DFT results

At the CHGNet 0.3.0 (machine-learned potential) level, SrCo₂As₂(101) surface in I4/mmm, no. 139 (3.8 Å film) shows an E_surf of 0.8 J/m². At the DFT (LDA) level, Cd₂HgZn₂S₅ in R3m, no. 160 shows an effective mass of electrons of 0.07 m₀. According to WC, Hf₇TiC₅ in Cm, no. 8 (remark: doubtful: it includes the strain energy of another functional's geometry) has an energy of mixing ΔE_mix (reference states: Hf₈C₅ and Ti₈C₅, both in space group R3̄m) of 14.56 meV/atom. At the DFT-PBE level, the (0001) surface of beta-Si3N4 in P63/m (7.3 Å film) shows an E_surf of 2.7 J/m². When Si3N4 (phase not stated) is measured, the mean surface energy is 1.8 J/m² (powder, clean, not oxidised). At the PBE+D3(BJ) level, substitutional chlorine on the sulfur site (Cl_S) (site 5 of 6) in Mo₄S₆SeTe in P3m1, no. 156 (1 in 18) shows a substitution energy E_sub of 1.2 eV. According to DFT-r2SCAN, a neutral Ge vacancy (site 4 of 5) in Ge5Si3 in P3m1 (32-atom cell, Ge-rich) (remark: doubtful: it includes the strain energy of another functional's geometry) has a formation enthalpy of 2.8 eV. According to DFT (LDA), the (11-20) surface of Si2CGe in P3m1 (5.2 Å film) has a DOS near E_F (about ±0.2 eV) of 0.487 states/eV per atom. According to DFT-PBE, hcp Cd(0001) surface (22.6 Å film) has a DOS near E_F (about ±0.2 eV) of 0.216 states/eV per atom. According to PBE+D3(BJ), BaMgC₂O₆(112̄0) surface in R3̄m, no. 166 (10.2 Å film) has an ionization energy of 6.4 eV. According to DFT-PBE, Li₂CuAlAs₂ in R3m, no. 160 has a DOS near E_F (about ±0.2 eV) of 0.049 states/eV per atom. At the DFT-PBEsol level, a (100) film of TiSi (about 13 Å thick) shows a work function Φ of 3.0 eV. At the DFT-PBEsol level, Pt₂GeSi(001) surface in P2₁, no. 4 (5.4 Å film) shows an average nearest-neighbor distance of 2.369 Å, a film thickness measured between the outermost atomic centers of 3.123 Å and a shortest interatomic distance d_min of 2.360 Å. At the PET-OMAD-S (machine-learned potential) level, substitutional arsenic on the sulfur site (As_S) in Mo₂SSe₃ in P3m1, no. 156 (1 in 4) (remark: doubtful: it includes the strain energy of another functional's geometry) shows a substitution energy E_sub of 1.5 eV. According to DFT-HSE06, a (010)-oriented film of SiCO₄ (about 8 Å thick (on the ordered crystal's own axes)) has an electron affinity (EA) of 2.3 eV. At the LDA+U level, a nanosheet of tolbachite (CuCl₂) in C2/m, no. 12 (1 layer) shows a net magnetization of 0.3 μB per atom. At the DFT-PBEsol level, AuBi₂(111) surface in Fm3̄m, no. 225 (4.1 Å film) (remark: doubtful: it includes the strain energy of another functional's geometry) shows an E_surf of 0.5 J/m². According to PBE+D3(BJ), InAlO₃(100) surface in C2/m, no. 12 (18.9 Å film) has an ionization energy of 6.6 eV. At the DFT-r2SCAN level, substitutional arsenic on the sulfur site (As_S) (site 1 of 4) in Cd₅S₄Se in Cm, no. 8 (1 in 12) shows an a-axis lattice constant of 7.267 Å, a b lattice parameter of 4.197 Å, a cell length c of 17.37 Å, a mean dopant–neighbour distance over the 4 closest atoms of 2.586 Å and a volume change per atom of 0.663 %. At the DFT-PBEsol level, substitutional bismuth on the selenium site (Bi_Se) in wurtzite ZnSe in P6₃mc, no. 186 (under +0.75% of biaxial strain in the (0001) plane, 1 in 18) shows an a-axis lattice constant of 4.009 Å, a cell length c of 6.598 Å, a mean dopant–neighbour distance over the 4 closest atoms of 2.630 Å and a volume change per atom of 1.347 %. According to DFT (LDA), a nanosheet of WSSe in P3̄m1, no. 164 (3 layers) has an effective mass of electrons of 0.55 m₀. According to DFT-HSE06, a nanosheet of Sn₂S₃Se in Cm, no. 8 (1 layer) (remark: doubtful) has an electron affinity (EA) of 5.1 eV. At the DFT-PBEsol level, the (010) surface of MgLa2TiO6 in P21/c (11.1 Å film) shows an average nearest-neighbor distance of 2.024 Å, a film thickness measured between the outermost atomic centers of 10.25 Å and a shortest interatomic distance d_min of 1.827 Å. At the DFT-PBEsol level, Rb2KAsCl5F in I4mm (remark: doubtful: the cell and its end members may not have kept one structure) shows an energy of mixing ΔE_mix (reference states: Rb₂KAsF₆ and Rb₂KAsCl₆, both in space group Fm3̄m) of -5.791 meV/atom. According to DFT-PBE, GaAl₄AsSb₄ in P1, no. 1 (remark: doubtful: it relaxed to a cell whose proportions differ from the given one's by over 8%) has a formation energy of -0.2 eV/atom. According to DFT-PBEsol, TiCd in P4/nmm (remark: doubtful) has a mean magnitude of the group velocity on the Fermi surface of 3.744 10⁵ m/s. At the DFT-PBE level, the (100) surface of Sr4PdPb in Pmn21 (5.3 Å film) shows an E_surf of 0.3 J/m². According to DFT-PBE, As substituting for Ge (site 2 of 4) in SnSi3Ge4 in P3m1 (1 in 16) has a DOS near E_F (about ±0.4 eV) of 0.135 states/eV per atom. At the DFT (LDA) level, GaNO₄(100) surface in I4̄, no. 82 (9.1 Å film) shows an ionization energy of 8.0 eV. At the r2SCAN+rVV10 level, RbLuS₂ in R3̄m, no. 166 shows a computed largest eigenvalue gap in the neighborhood of the Fermi level of 2.635 eV and a computed gap between the highest occupied and lowest unoccupied levels of 2.635 eV. In experiments on RbLuS2 (R-3m), the optical gap is 4.0 eV (at room temperature, from photoluminescence excitation spectra, on an Eu-doped single crystal). At the DFT-r2SCAN level, a nanosheet of Nb₄SeSTe₆ (remark: doubtful: it includes the strain energy of another functional's geometry) shows a mixing energy relative to isostructural Nb₂SeTe₃ and Nb₂STe₃ sheets of -0.478 meV/atom. According to PET-OMat-S (machine-learned potential), the (100) surface of Ge2Si in C2/m (17.8 Å film, hydrogen-capped) has a surface formation energy with respect to the bulk and H₂ molecules of 0.180 J/m². According to HSEsol, scheelite-type AgReO₄(001) surface (14.5 Å film) has a computed E_g (direct) of 3.941 eV.